| crystal | space group | system | functional | remark | result | experimental value |
|---|---|---|---|---|---|---|
| (10-2) zinc oxysulfate surface | No. 11 | - | r2SCAN+rVV10 | - | surface energy γ 0.63 J m⁻² | - |
| GaMnNi2 | No. 139 | - | r²SCAN | - | maximum local magnetic moment 3.62 μB; volume magnetization μ_0M 1.15 T; Fermi-level spin polarization magnitude 2 %; energy change from FM to the most stable non-FM ordering 59 meV per magnetic atom | GaMnNi2 (14M martensite): saturation magnetisation 0.603 T (nominal composition); GaMnNi2 (phase not stated): ordered moment 2.8 μB (for Mn, 100 K, polarised neutron diffraction) |
| Gd7Pt2Te2 | Imm2 | - | r2SCAN+rVV10 | - | ρ 9.46 g/cm3; energy above the convex hull of competing phases 3 meV atom⁻¹; cohesive energy 5.39 eV per atom; total density of states (TDOS) at E_F 0.61 per eV per atom | - |
| anti-CdI2-type dititanium oxide | - | spin-paired calculation | r²SCAN | - | ρ 5.11 g/cm3; cohesive energy 6.05 eV per atom; total density of states (TDOS) at E_F 0.31 per eV per atom | Ti2O (hexagonal, P-3m1): density 5 g/cm³ (X-ray density) |
| Ge5Se4Te | No. 12 | - | G0W0 with spin-orbit coupling | - | theoretical E_gap 0.14 eV | - |
| OSeSrZn | No. 186 | - | r²SCAN | - | ρ 4.98 g/cm3; energy above the convex hull of competing phases 0 meV atom⁻¹; cohesive energy 4.16 eV per atom | - |
| barium tetragermanate | No. 150 | - | r2SCAN+rVV10 | - | volume per atom 13.1 Å³ per atom | BaGe4O9 (P3): volume 13.17 Å³/atom (diffraction) |
| BeSe2Zn | No. 122 | - | r²SCAN | - | ΔE_f -0.88 eV per atom | - |
| CrF48Ir7Mg8 | No. 148 | - | HSE | - | theoretical E_gap 1.38 eV | - |
| BaMg2Ga2N4 | P4/m | (110) surface | r²SCAN | - | surface energy γ 1.03 J m⁻² | - |
| MgB4 | Pnma | start: r²SCAN | GW (G0W0 from r2SCAN) | - | theoretical E_gap 0.79 eV | - |
| MgCN2 | R-3m | - | RPA on RPBE's orbitals, for r2SCAN+rVV10's lowest face | - | surface energy γ (RPA) 0.58 J m⁻² | - |
| OsTa2Tc | No. 225 | - | r²SCAN | - | ΔE_f -0.49 eV per atom | - |
| Hf4N2Ni | No. 63 | - | r²SCAN | - | ΔE_f -1.32 eV per atom | - |
| (10-17) CaMg4Sn2 surface | No. 166 | - | r²SCAN | on (10−17), N next to Mg, H to Mg and Sn | r2SCAN E_act for surface dissociation of NH3 (gas-phase initial state) 0.31 eV; r2SCAN activation energy for dissociation of adsorbed NH3 1.30 eV; transition-state energy E_TS for dissociative adsorption of NH3 (r²SCAN) 0.311 eV | - |
| OsTe2 | Pnnm | - | r²SCAN | - | net magnetic moment μ 0.00 μB per atom | - |